formula & space group & system & functional & remark & result & observed \\
\hline
L12 Ni3Ti & Pm-3m, cubic & - & AM05 & - & c44 130.6 GPa; isotropic Poisson ratio (VRH) 0.286; longitudinal sound speed in the polycrystalline material 6.548 km/s; polycrystalline transverse sound velocity 3.586 km/s; Debye temperature (elastic) 531.6 K & - \\
tetragonal diindium pentatelluride & I4/m, tetragonal & -4.5% biaxial (001) strain at constant perpendicular cell length & HLE16 & - & average high-frequency dielectric constant 11.93; static refractive index n(0) averaged over directions 3.454 & - \\
monoclinic barium lead tin sulfide BaPb4SnS6 & C2/m, monoclinic & - & PET-MAD-S 1.6 (machine-learned potential) & - & cell volume per atom 27.6 Å³ per atom & - \\
cubic Mo-Mn-Al compound MoMn2Al & Fm-3m, cubic & (001) biaxial strain, ε = -4.5% & DFT-PBEsol & - & D(E) averaged from about 0.2 eV below to about 0.2 eV above EF 0.865 states/eV per atom; avg. Fermi velocity vF 2.397 10⁵ m/s; spin polarization around the Fermi energy -48.25 %; maximum local spin moment 0.529 μ_B; strain energy 63.41 meV per atom; avg. in-plane stress (+ = tension) -18.07 GPa & - \\
tetragonal La-Au-Zn compound La4Au3Zn & P4/mmm, tetragonal & at 8 GPa & r2SCAN+SOC & - & cell volume per atom 24.1 Å³ per atom & - \\
α-rhombohedral elemental boron & - & - & DFT-r2SCAN & - & cell volume per atom 7.2 Å³ per atom & volume = 7.32 Å³/atom (diffraction) \\
MgScHf2N & P4/mmm & - & DFT (LDA) & - & D(E) averaged from about 0.2 eV below to about 0.2 eV above EF 0.446 states/eV per atom & - \\
rhombohedral indium scandium aluminum arsenide In2ScAlAs4 & R3m, rhombohedral & constrained to the In2GaAlAs4 lattice & PET-OMAD-S (machine-learned potential) & without LO-TO splitting & highest optical phonon frequency at Γ 368 1/cm & - \\
MnCuZn6 & P4/mmm & - & DFT-PBEsol & doubtful: it relaxed to a cell whose proportions differ from the given one's by over 8% & cell volume per atom 13.1 Å³ per atom & - \\
Ca2TiPbO6 & Fm-3m & - & MACE-MPA-0 (machine-learned potential) & - & cell volume per atom 13.5 Å³ per atom & - \\
Ga2BiSbO8 & Cmmm & - & BEEF-vdW & - & cell volume per atom 11.8 Å³ per atom & - \\
tetragonal titanium vanadium carbide Ti4VC4 & I4/m, tetragonal & constrained to the Ti4HfC4 lattice & DFT-HSE06 & - & D(E) averaged from about 0.2 eV below to about 0.2 eV above EF 0.395 states/eV per atom & - \\
Ca2ZrSnN4 & P2/m & - & DFT-r2SCAN & - & formation energy per atom -1.14 eV per atom & - \\
rhombohedral Al3Bi4Ga2P & R3m, rhombohedral & - & PET-OMat-S (machine-learned potential) & without LO-TO splitting & highest optical phonon frequency at Γ 398 1/cm & - \\
Cu2CdHfSe2Te2 & Fmm2 & - & MACE-MPA-0 (machine-learned potential) & - & G_Hill 11.06 GPa; E_VRH 30.53 GPa; isotropic Poisson ratio (VRH) 0.380; longitudinal sound speed in the polycrystalline material 3.046 km/s; polycrystalline transverse sound velocity 1.339 km/s; Debye temperature (elastic) 148.3 K & - \\
NbAgCo4 & F-43m & - & DFT-HSE06 & doubtful: the run may have ended in a false, metastable or unconverged electronic or spin state & lowest zone-center optical phonon frequency (negative if imaginary) -247.9 1/cm & - \\